DFT results

Compound  Space group  Case  Theory  Remark  Calculated VBM–CBM gap [eV]  measured
BaZrO₃  Pm-3m, no. 221  on the lattice of BaNpO3  HISS  -  5.07  unstrained BaZrO3 (perovskite, Pm-3m): band gap = 5.0 eV (powder, optical spectroscopy)
Cr₂Mn₃Al  P4/mmm, no. 123  at 2.5 GPa  r²SCAN  -  0.00  -
Be₂Si₂SbAs₃  C2, no. 5  -  DD-r2SCANH  -  1.42  -
Sn3Si2  R-3m  -  SCAN  -  0.00  -
coesite (SiO₂)  -  -2.4% uniaxial strain along [001], other dimensions held  HSE06  doubtful: a label or description may not fit the structure that was computed  7.81  unstrained SiO2 (phase not stated): band gap = 9.0 eV (300 K)
La₃Cu₂Cd₄  C2/m, no. 12  on the lattice of La3Cu2Zn4  HSE06  -  0.00  -
NbPt₂Se₄STe  Cm, no. 8  -  HSE06  -  0.00  -
Pb₂MoWO₈  I-4, no. 82  -  B1WC  -  4.19  -
Ba₃ScPt₄  P4/mmm, no. 123  -  HSE03  -  0.00  -
Ge₄Zn₂O₄Br₃Cl  P1, no. 1  at 4 GPa  r2SCANh  -  3.04  -
ZnAl2B6  P63/mmc  -  HSE12s  -  0.00  -
CI3F3Ge  C2/m  -  HSEsol  -  3.26  -
V₂MoO₈  Cmm2, no. 35  -  GLLB-SC  -  2.23  -
Sc₂Cu₂Al₂InSn  Cmmm, no. 65  +0.75% biaxial strain in the (100) plane  PBEsol  -  0.00  -
MgCd2S2Se  I4mm  -  PBEsol  doubtful: the gap is so narrow that the bands may be crossed or inverted  0.05  -
Al2SSeTe  P1  P1 order with 62% unlike pairs  HSE06  -  2.52  -